First-principles data

compound, symmetry, system, method, remark, result, expt.
lanthanum tetraboride, P4/mbm, -, DFT (PBE), -, cell parameter a 7.310 Å; c-axis length 4.182 Å, "a = 7.323, c = 4.181 Å (tetragonal)"
h-lutetium manganite, P63cm, -, revPBE+D3, -, calculated direct gap Eg^dir 0.62 eV, "LuMnO3 (P63cm): smallest direct gap = 1.5 eV (film, direct Tauc plot)"
YNiAl, P-62m, -, DFT (r2SCAN), -, formation energy -0.6 eV per atom, -
beta-HfB2O5, -, -, vdW-DF-cx, -, G_iso 143 GPa; polycrystalline elastic modulus E 356 GPa; Poisson coefficient ν in the isotropic approximation 0.245; C11 404 GPa; C12 144 GPa; C13 110 GPa, -
cristobalite-type BPO4, I-4, -, HSE06+D3, -, formation energy -2.4 eV per atom, -
KAg2PS4, I-42m, based on the r2SCAN crystal structure, HSE06 with spin-orbit coupling, -, calculated direct gap Eg^dir 2.80 eV, -
L12 TaRh3, -, -, r²SCAN+rVV10, -, formation energy -0.7 eV per atom, -
PrAlO3, R-3c, -, BLYP, -, volume per atom 11 Å3/atom, volume = 10.78 Å³/atom (diffraction)
BaMnO3, P63mc, -, PBE+D3, "of the electrons alone, at long wavelengths", optical refractive index 2.41; optical anisotropy Δn 0.805, -
lanthanum oxysulphate, C2/c, -, r²SCAN+rVV10, -, formation energy -3.0 eV per atom, -
Zr2Co, I4/mcm, -, RPBE, -, cell parameter a 6.373 Å; c-axis length 5.590 Å, "a = 6.364, c = 5.518 Å (diffraction)"
EuZn2P2, P-3m1, -, vdW-DF2, -, magnetization M 1.4 μB per atom, "saturation moment per atom = 1.4 μB (trigonal anti-La2O3 (CaAl2Si2) type, single crystal, in a saturating field, magnetisation versus field)"
γ-CsPbI3, Pnma, -, revPBE, -, volume per atom 54 Å3/atom, "volume = 44.39 Å³/atom (293 K, diffraction)"
rhombohedral KIO3, R3m, -, HSE06+D3, -, static dielectric constant κ 9, "KIO3 (P1): static permittivity = 16.85 (298 K, at 2 MHz)"
γ-TiAl, P4/mmm, -, vdW-DF2, -, G_iso 64.5 GPa; polycrystalline elastic modulus E 161 GPa; Poisson coefficient ν in the isotropic approximation 0.248; C11 189 GPa; C12 55.3 GPa; C13 77.6 GPa, "TiAl (γ, P4/mmm): shear modulus = 75.7 GPa (298 K), Young's modulus = 175 GPa, Poisson's ratio = 0.238"
KI, Fm-3m, -, HSE06+D3, -, K0 15 GPa, bulk modulus = 11.7 GPa
CsBi3Se5, Pnma, -, DFT (r2SCAN), -, E_coh 2.92 eV per atom, -
orthorhombic PdSe2, Pbca, -, DFT (PBEsol), -, volume per atom 19 Å3/atom, volume = 21.20 Å³/atom (diffraction)
Nb2CAs MAX phase, P63/mmc, -, hybrid DFT (HSE06), -, G_iso 145 GPa; polycrystalline elastic modulus E 359 GPa; Poisson coefficient ν in the isotropic approximation 0.240; C11 381 GPa; C12 122 GPa; C13 167 GPa, -
zinc-blende ZnSe, F-43m, on the r2SCAN structure, r²SCAN0, -, calculated energy gap 3.4 eV, "band gap = 2.7 eV (zincblende, 298 K)"
SnP2S6, R3, -, r²SCAN+rVV10, -, volume per atom 23 Å3/atom, -
rock-salt muriate of potash, Fm-3m, -, AM05, -, C33 34.6 GPa; C44 6.7 GPa; C66 6.7 GPa, "C44 = 6.3 GPa (NaCl type, single crystal, 298 K)"
fluorite-type AuGa2, -, -, rev-vdW-DF2, -, G_iso 16.4 GPa; polycrystalline elastic modulus E 45.6 GPa; Poisson coefficient ν in the isotropic approximation 0.391; C11 84.1 GPa; C12 62.5 GPa; C13 62.5 GPa, -
CsLu7Se11, Cmce, -, optB86b-vdW, -, calculated energy gap 1.4 eV, -